formula & symmetry & system & method & remark & result & experimental value \\
\hline
KSbO$_{2}$ & C2/c & - & PBEsol & without LO-TO splitting & highest Γ-point phonon frequency 594 cm⁻¹ & - \\
rock-salt cadmium selenide & - & - & r2SCAN+D3(BJ) & - & density of states within about 0.2 eV of the Fermi energy 0.171 states/eV per atom; mean Fermi velocity ⟨v$_{F}$⟩ 3.193 10⁵ m/s & - \\
YHfZn$_{4}$ & P4/mmm & lattice fixed to that of YHfCu$_{4}$ & mBEEF & - & density of states within about 0.2 eV of the Fermi energy 0.753 states/eV per atom & - \\
Mg3AgGa2Al3 & P-62m & - & SevenNet-0 (machine-learned potential) & - & shear modulus (VRH average) 11.57 GPa; modulus of elasticity (Hill average) 32.64 GPa; second-order elastic constant C$_{11}$ 79.53 GPa; second-order elastic constant C$_{12}$ 50.59 GPa; second-order elastic constant C$_{13}$ 53.37 GPa; second-order elastic constant C$_{33}$ 72.76 GPa & - \\
gallium(III) telluride (Ga$_{2}$Te$_{3}$) & I4$_{1}$md & lattice fixed to that of In$_{2}$Te$_{3}$ & r2SCAN+D3(BJ)-ATM+SOC & - & calculated minimum direct band gap 1.079 eV & - \\
LuMoO4Br & P-1 & +1.6% uniaxial strain along [001], other dimensions held & DD-RSH-CAM+SOC & - & calculated minimum direct band gap 4.629 eV & - \\
Sr2Pb3GeSb3As & Cm & - & HLE16 & doubtful: the gap is so narrow that the bands may be inverted & hole conductivity effective mass (directional harmonic mean) 0.478 m0 & - \\
Sn$_{2}$Ge$_{5}$C & Cmm2 & ε$_{biax}$ = -0.8% in the (100) plane & PBEsol & - & mean atomic volume 22.1 Å³/atom & - \\
Mn2Fe2PdCo & P2/m & - & PBEsol & doubtful & bulk modulus K 151 GPa & - \\
AgCdSn & I4mm & - & r²SCAN & - & density 8.561 g/cm3; average nearest-neighbor distance ⟨d$_{NN}$⟩ 2.995 Å; lattice parameter a 3.176 Å; lattice constant c 13.04 Å; mean distance between the cadmium site and the 12 closest atoms 3.152 Å & - \\
BeZnS2 & Pmc21 & - & PET-MAD-S 1.6 (machine-learned potential) & - & shear modulus (VRH average) 46.82 GPa; modulus of elasticity (Hill average) 118.5 GPa; E − E(I$\bar{4}$2d) 15.05 meV atom⁻¹; isotropic Poisson ratio (VRH) 0.265; speed of sound (longitudinal, polycrystalline) 6.565 km/s; v$_{t}$ (polycrystal) 3.712 km/s & - \\
orthorhombic vanadium pentoxide & Pmmn & ε$_{biax}$ = -0.5% in the (001) plane & PBEsol & - & calculated minimum direct band gap 2.126 eV & unstrained V2O5 (Pmmn): smallest direct gap = 2.3 eV (powder, diffuse reflectance) \\
Sr$_{6}$GeO$_{8}$ & Fm$\bar{3}$m & - & r²SCAN & - & hole conductivity effective mass (directional harmonic mean) 1.314 m0 & - \\
RaSnF6 & R-3, no. 148 & at 6 GPa & HSE06+BSE & - & binding energy of the first direct exciton 1.880 eV; optical gap (lowest bright exciton) 6.356 eV; RI at 589 nm (incl. excitons) 1.629 & - \\
NiPt & R$\bar{3}$m & ε$_{biax}$ = +2.25% in the (10$\bar{1}$0) plane & PBEsol+SOC & - & calculated energy gap 0.00 eV & unstrained Pt0.5Ni0.5 (alloy, disordered fcc, Fm-3m): band gap = 0 eV (a metal, no gap) \\
ordered Ga$_{0.6}$Al$_{0.4}$As$_{0.8}$Sb$_{0.2}$ & R3m & - & PBEsol & - & second-order elastic constant C$_{44}$ 33.22 GPa; isotropic Poisson ratio (VRH) 0.261; empirically predicted hardness H$_{V}$ 5.553 GPa; speed of sound (longitudinal, polycrystalline) 4.894 km/s; v$_{t}$ (polycrystal) 2.784 km/s; θ$_{D}$ from elastic constants 319.6 K & - \\
ordered Al$_{1.5}$In$_{0.5}$S$_{2}$Se & Cm & - & r²SCAN & - & highest zone-center phonon frequency of the computed cell 483.5 cm⁻¹; mixing energy relative to In$_{2}$S$_{2}$Se and Al$_{2}$S$_{2}$Se in the I41md structure -1.252 meV atom⁻¹ & - \\
ZrFe$_{4}$Co & R3m & - & PBEsol & - & mean atomic volume 12.6 Å³/atom & - \\
CdY2Ag & P4/mmm & +1.2% biaxial strain in the (001) plane & r²SCAN & - & density of states within about 0.2 eV of the Fermi energy 0.728 states/eV per atom; mean Fermi velocity ⟨v$_{F}$⟩ 3.911 10⁵ m/s; total energy per atom referenced to zero strain 1.653 meV atom⁻¹; direction-averaged in-plane stress σ$_{ip}$ (positive for tension) 1.085 GPa & - \\
Cs$_{2}$Mg$_{2}$Si$_{2}$O$_{7}$ & P$\bar{3}$1m & - & MACE-MPA-0 (machine-learned potential) & - & mean atomic volume 13.2 Å³/atom & - \\
ZrNbB$_{4}$ & Pmma & superlattice, 2/2 stacking & PET-OMat-S (machine-learned potential) & - & E$_{form}$ -0.85 eV atom⁻¹ & - \\
TiNi2Pb & Fm-3m & on the lattice of TiNi2Sn & r²SCAN & without LO-TO splitting & highest Γ-point phonon frequency 214 cm⁻¹ & - \\
Y$_{2}$AuCu$_{3}$ & P4mm & - & r²SCAN & - & E$_{form}$ -0.34 eV atom⁻¹ & - \\
MgBi$_{2}$Te$_{4}$ & R$\bar{3}$m & - & PET-MAD-S 1.6+D3(BJ) (machine-learned potential) & - & lowest q = 0 optical phonon frequency ν$_{opt}$ (minus sign if imaginary) 29.31 cm⁻¹ & - \\
ordered Sr$_{0.5}$Ca$_{0.5}$AlSiO$_{4}$F & C2 & - & GW (G0W0@r2SCAN) & - & calculated energy gap 8.19 eV & - \\
Sr$_{2}$CuO$_{2}$I & R$\bar{3}$m & - & LDA & - & electron band mass 0.88 m0 & - \\
LiVO3 & Cm & - & PBEsol & - & density 2.304 g/cm3; average nearest-neighbor distance ⟨d$_{NN}$⟩ 1.722 Å; lattice parameter a 10.88 Å; b-axis lattice constant 3.115 Å; lattice constant c 5.049 Å; β (conventional cell) 116.8 degrees & LiVO3 (monoclinic, C2/c): density = 3.0005 g/cm³ \\
15R-zinc sulfide & - & ε$_{biax}$ = +4.5% in the (0001) plane & PBEsol & - & mean atomic volume 20.4 Å³/atom & unstrained ZnS (15-layer polytype, R3m): volume = 19.85 Å³/atom (diffraction) \\
Pt$_{4}$AgTiCu$_{4}$ & Pmmm & - & EAM (force field) & doubtful: it relaxed to a cell whose proportions differ from the given one's by over 8% & shear modulus (VRH average) 49.25 GPa; modulus of elasticity (Hill average) 134.3 GPa; highest zone-center phonon frequency of the computed cell 263.2 cm⁻¹; mixing energy relative to Pt$_{4}$AgCu$_{5}$ and Pt$_{4}$AgTi$_{5}$ in the Pmmm structure 5.924 meV atom⁻¹; isotropic Poisson ratio (VRH) 0.363; speed of sound (longitudinal, polycrystalline) 4.004 km/s & - \\
wakefieldite (yttrium orthovanadate) & - & - & SCAN0 & - & calculated energy gap 5.48 eV & band gap = 3.8 eV \\
ordered Cd$_{0.25}$Zn$_{0.75}$S & Amm2 & ε$_{biax}$ = -1.6% in the (001) plane & LDA & - & mean atomic volume 19.7 Å³/atom & - \\
Ca2MnO3 & Immm & - & PBEsol & - & lowest q = 0 optical phonon frequency ν$_{opt}$ (minus sign if imaginary) 178.7 cm⁻¹ & - \\